Simulation summary

| formula | space group | experiment | theory | mean atomic volume of the MLFF-optimized structure [Å^3/atom] | E$_f$ (MLIP energies, MLIP-relaxed geometries) [eV atom⁻¹] | energy relative to competing phases from a machine-learning potential at its own optimized geometries [meV per atom] |
|---|---|---|---|---|---|---|
| Cu1 O2 Pb1 Tl1 | No. 2 | - | the learned potential PET-MAD, at its own relaxed structure and not DFT's | 20.08 | -0.812 | 43 |
| LiSn | R-3 | LiSn (P2/m): volume = 20.53 Å³/atom (diffraction); LiSn (ζ): formation enthalpy = -70.2 kJ/mol | the learned potential PET-MAD, at its own relaxed structure and not DFT's | 24.39 | -0.318 | 22 |
| C1 Hf3 S5 Sn1 | No. 11 | - | the learned potential PET-MAD, at its own relaxed structure and not DFT's | 21.76 | -1.287 | 174 |
| LiOsWO6 | R3 | - | the learned potential PET-MAD, at its own relaxed structure and not DFT's | 11.10 | -1.790 | 103 |
| Ti4NiCd | F-43m | - | the learned potential PET-OMATPES, at its own relaxed structure and not DFT's | 17.01 | -0.073 | 128 |
| Fe1 H1 Na2 O5 Pt1 | No. 5 | - | the learned potential PET-OMATPES, at its own relaxed structure and not DFT's | 10.74 | -1.318 | 28 |
| Ca1 La1 Sr4 | No. 164 | - | the learned potential PET-MAD, at its own relaxed structure and not DFT's | 49.03 | 0.072 | 72 |
| Cs1 F6 Pb2 | No. 99 | - | the learned potential PET-MAD, at its own relaxed structure and not DFT's | 23.21 | -2.541 | 89 |
| O13 U5 | No. 156 | - | the learned potential PET-OMATPES, at its own relaxed structure and not DFT's | 13.21 | -3.284 | 222 |
| Li4YNi2N3 | R-3m | - | the learned potential PET-OMATPES, at its own relaxed structure and not DFT's | 11.13 | -0.652 | 80 |
| Hg1 K3 Sb2 Zn2 | No. 166 | - | the learned potential PET-MAD, at its own relaxed structure and not DFT's | 34.03 | -0.435 | 57 |
| Ag1 K2 O4 Sb1 | No. 12 | - | the learned potential PET-MAD, at its own relaxed structure and not DFT's | 15.41 | -1.345 | 108 |
| La2FeGa6 | Fm-3m | - | the learned potential PET-OMATPES, at its own relaxed structure and not DFT's | 19.96 | -0.587 | 33 |
| Cs2 Ge1 Mg1 Si3 | No. 160 | - | the learned potential PET-MAD, at its own relaxed structure and not DFT's | 30.93 | -0.156 | 40 |
| Ni2 Rb1 Sb2 | No. 139 | - | the learned potential PET-OMATPES, at its own relaxed structure and not DFT's | 24.15 | -0.265 | 84 |
| PaCoGeH2 | P-6m2 | - | the learned potential PET-OMATPES, at its own relaxed structure and not DFT's | 11.50 | -0.527 | -85 |
| Ta3Co3SiB2 | P-62m | - | the learned potential PET-OMATPES, at its own relaxed structure and not DFT's | 11.80 | -0.535 | 84 |
| Ag2 O10 W3 | No. 42 | - | the learned potential PET-MAD, at its own relaxed structure and not DFT's | 12.36 | -1.801 | 97 |
| Be1 O3 Si1 | No. 73 | - | the learned potential PET-MAD, at its own relaxed structure and not DFT's | 10.73 | -2.974 | 45 |
| Co2 Pt1 | No. 62 | - | the learned potential PET-OMATPES, at its own relaxed structure and not DFT's | 12.50 | -0.099 | 44 |
| YbPSO7 | P1 | - | the learned potential PET-OMATPES, at its own relaxed structure and not DFT's | 15.37 | -2.315 | 53 |
| CrV3O5F | P1 | - | the learned potential PET-OMATPES, at its own relaxed structure and not DFT's | 10.37 | -2.576 | 24 |
| B5 C1 Sc2 Ta2 | No. 63 | - | the learned potential PET-MAD, at its own relaxed structure and not DFT's | 10.43 | -0.866 | 48 |
| Rb2Fe3Si2O9 | P-3m1 | - | the learned potential PET-OMATPES, at its own relaxed structure and not DFT's | 12.76 | -2.183 | 12 |
| Mg3 O11 V4 | No. 42 | - | the learned potential PET-OMATPES, at its own relaxed structure and not DFT's | 13.17 | -2.685 | 64 |
| PaCoSnH2 | P-6m2 | - | the learned potential PET-OMATPES, at its own relaxed structure and not DFT's | 13.33 | -0.220 | 98 |
| Be2 Cr2 F13 Li3 | No. 149 | - | the learned potential PET-OMATPES, at its own relaxed structure and not DFT's | 11.66 | -3.220 | 64 |
| CuS2 | I-4 | CuS2 (P21): volume = 15.50 Å³/atom (293 K, diffraction) | the learned potential PET-MAD, at its own relaxed structure and not DFT's | 22.95 | 0.010 | 192 |
| TiRuP2 | P21/m | - | the learned potential PET-MAD, at its own relaxed structure and not DFT's | 14.71 | -0.905 | 108 |
| Ir4PtB2 | R-3m | - | the learned potential PET-MAD, at its own relaxed structure and not DFT's | 12.39 | -0.155 | 43 |
| B5 Be1 Gd1 Ta2 | No. 194 | - | the learned potential PET-OMATPES, at its own relaxed structure and not DFT's | 10.33 | -0.723 | 3 |
| Gd7SbTe6I6 | R-3 | - | the learned potential PET-OMATPES, at its own relaxed structure and not DFT's | 39.69 | -1.516 | 120 |